DFT results

At the r2SCAN level, Ni8GeSi7 (space group Pm) shows a lattice constant a of 5.174 Å, a lattice constant b of 3.328 Å, a lattice constant c of 11.22 Å, a density of 6.353 g/cm³, a mean distance to the nearest neighbour of 2.273 Å and a β of the conventional cell of 90.04 °.
At the PBEsol level, TaNbO5 (space group Pm) (+1% uniaxial strain along [001]) shows a lattice constant a of 3.837 Å, a lattice constant b of 3.854 Å, a lattice constant c of 6.842 Å, a density of 6.090 g/cm³, a mean distance to the nearest neighbour of 1.922 Å and a shortest distance from O to its first shell of neighbours of 1.870 Å.
At the rev-vdW-DF2 level, BiRu2AsO6 (space group R3) (at 3 GPa) shows a volume of 11.8 Å³ per atom.
At the LDA level, HfZrSe2Te2 (space group Pm) (+2% uniaxial strain along [010], other dimensions held) shows a density of states within about 0.2 eV of the Fermi level of 0.185 states/eV per atom.
According to PBE, LaY (space group P-6m2) (+3.6% biaxial strain in the (0001) plane) has a volume of 37.0 Å³ per atom.
At the PBE level, ZrTa2Si6 (space group C222) (-0.8% biaxial strain in the (010) plane) shows a volume of 15.1 Å³ per atom.
According to PBE, MgCdZn2O4 (space group Pmm2) has a mean electron mass of 0.15 electron masses.
At the LDA level, OsCo (space group Pm-3m) (on the lattice of FeCo) shows a theoretical band gap of 0.00 eV.
According to Stillinger-Weber (force field), CdHg2Zn5Te8 (space group Pm) (remark: without LO-TO splitting) has a top optical phonon of 271 cm⁻¹.
At the r2SCAN level, proustite silver thioarsenite (-2.4% biaxial strain in the (0001) plane) shows a lattice constant a of 10.46 Å, a lattice constant c of 9.562 Å, a density of 5.441 g/cm³, a mean distance to the nearest neighbour of 2.343 Å, a shortest distance from Ag to its first shell of neighbours of 2.427 Å and a longest distance from Ag to its first shell of neighbours of 2.434 Å. Experiment gives unstrained Ag3AsS3 (proustite, R3c) a = 10.816, c = 8.695 Å (299 K, X-ray diffraction) and a density of 5.59 g/cm³ (single crystal, 298 K).
According to PET-OMat-S (machine-learned potential), PbSn2SSe2 (space group P-3m1) has a volume of 27.5 Å³ per atom.
According to PBE+D3(BJ), rock-salt cesium chloride has a volume of 42.2 Å³ per atom. Experimentally, it has a volume of 43.24 Å³/atom (diffraction).
At the PBEsol level, HfAl (space group P-6m2) (+2% uniaxial strain along [1-100]) shows a density of states within about 0.2 eV of the Fermi level of 1.083 states/eV per atom, a mean Fermi velocity of 3.771 10⁵ m/s, an energy relative to the unstrained cell of 1.644 meV/atom and a uniaxial stress, positive in tension of 1.572 GPa.
According to r2SCAN, half-Heusler titanium cobalt antimonide (space group F-43m) has a hole mass (harmonic mean over directions) of 0.706 m_e. When it is measured, the hole mass is 0.59 m_e (half-Heusler C1b, single crystal, light holes, ARPES).
At the PBEsol level, WC-type vanadium nitride (+3% uniaxial strain along [1-100]) shows a mean transverse strain of -0.545 %.
At the PBE+D3 level, Ga2InAs2Sb (space group Cm) shows a volume of 27.3 Å³ per atom.